First-principles data

compound & space group & case & functional & remark & result & lab value \\
\hline
Y₈V₇SiO₃₂ & I-4 & - & B3LYP & - & calculated bandgap 1.05 eV & - \\
Li₂C₂N₈·2H₂O & P-1 & - & r2SCAN+D4 & - & magnetization M 0.00 μ_B/atom & - \\
ZrSnO₃ & R-3 & - & r2SCAN+rVV10 & - & cell volume per atom 17.2 Å³ per atom & - \\
Ti8Si & C2/m & (31-3) surface & PBEsol & - & surface energy per unit area 2.14 J/m² & - \\
CeIr₃B₂(11-21) surface & P6/mmm & - & r2SCAN & - & electron work function 4.18 eV & - \\
M-YTaO4 & C2/c & (010) surface & r2SCAN & - & surface energy per unit area 0.79 J/m² & - \\
ordered CuIn₀.₅Al₀.₅S₂(101) surface & I-4 & - & HSE06, as a correction to r2SCAN+rVV10 & - & ionization energy (HSE06) 6.13 eV; hybrid-functional (HSE06) electron affinity at the most stable facet 3.87 eV & - \\
α-SnO & - & - & r2SCAN & - & E_form -1.36 eV atom⁻¹ & formation enthalpy = -286 kJ/mol (298 K) \\
Bi₂₄NbSb₇Te₄₈ & P1 & - & r2SCAN+rVV10 & the magnetic order is undecided & largest site-resolved magnetic moment 1.25 μB; saturation magnetization 0.01 T; energy change from FM to the most stable non-FM ordering 0.0 meV per magnetic atom & - \\
MgAl₂Se₂S₂ & R-3m & - & r2SCAN & - & bulk elastic modulus 31 GPa & - \\
In2BiTe & R-3m & - & r2SCAN & - & density 7.74 g/cm3; formation energy ΔE_cp relative to the most competing phases 95 meV atom⁻¹; cohesive energy per atom 2.53 eV atom⁻¹; density of states at the Fermi level 0.36 per eV per atom & - \\
Fe₈AuSe₁₅ & P1 & - & r2SCAN & - & E_form -0.19 eV atom⁻¹ & - \\
AcTe & Fm-3m & - & r2SCAN+rVV10 & - & cell volume per atom 37.1 Å³ per atom & - \\
Hf₆Al₂N & Fm-3m & Fe in dilute solid solution & PBEsol & - & enthalpy of dissolution per Fe atom 0.55 eV; enthalpy of solution of Fe at saturation 1.20 eV; relaxation volume of the Fe solute -3.4 Å^3 & - \\
MgRh3 & Pm-3m & (211) surface & r2SCAN & - & surface energy per unit area 2.00 J/m² & - \\
Y5Sn3 & P63/mcm & - & r2SCAN+rVV10 & - & cell volume per atom 28.3 Å³ per atom & volume = 28.03 Å³/atom (diffraction) \\
Sc₅Hf₅Ge₆ & Amm2 & - & r2SCAN & - & E_form -0.81 eV atom⁻¹ & - \\
CaNi₅ & P6/mmm & double counting: fixed, kelvin: 600 & r2SCAN+DMFT at 600 K with a fixed double counting, paramagnetic & - & DMFT-calculated electronic gap of the paramagnet 0.0 eV & - \\
NbRu₂Pt & P4/mmm & - & r2SCAN+rVV10 & - & E_form -0.44 eV atom⁻¹ & - \\
Hf₄N & Pmna & - & r2SCAN & - & density 13.11 g/cm3; formation energy ΔE_cp relative to the most competing phases 4 meV atom⁻¹; cohesive energy per atom 6.89 eV atom⁻¹; density of states at the Fermi level 0.48 per eV per atom & - \\
YPd₃Ga₂(10-14) surface & P6₃/mmc & - & r2SCAN & - & surface energy per unit area 1.30 J/m² & - \\
NiV₂S₄ & P-3m1 & - & r2SCAN+rVV10 & - & magnetization M 0.00 μ_B/atom & - \\
Al₇BN₈(001) surface & Cm & - & r2SCAN+rVV10 & from the mean of two faces 0.7 eV apart & electron affinity χ from a semilocal functional 1.86 eV; IE (semilocal DFT) 6.18 eV & - \\
DyBi₃O₆ & R-3 & - & r2SCAN & - & cell volume per atom 17.3 Å³ per atom & - \\
TlNbO₄ & P2/c & - & r2SCAN & - & E_form -2.04 eV atom⁻¹ & - \\
Ni₂Co₃O₈(10-1) surface & C2/m & - & r2SCAN & - & electron work function 7.02 eV & - \\
Cs₂Cu₂ThS₄ & C2/m & - & r2SCAN & - & magnetization M 0.00 μ_B/atom & - \\
CaAgBi₂(001) surface & P4/nmm & - & r2SCAN+rVV10 & - & surface energy per unit area 0.57 J/m² & - \\
Tl₂CaSe₂ & R-3m & - & r2SCAN+rVV10 & - & shear modulus μ 17 GPa; Young's modulus 42 GPa & - \\
TbCu3Te3 & Pnnm & (001) surface & r2SCAN & - & surface energy per unit area 0.41 J/m² & - \\
Y₅P₄S & I4/mmm & - & r2SCAN+rVV10 & - & bulk elastic modulus 94 GPa & - \\
Ta₄Nb₄Ru(010) surface & C2/m & - & r2SCAN & - & electron work function 4.57 eV & - \\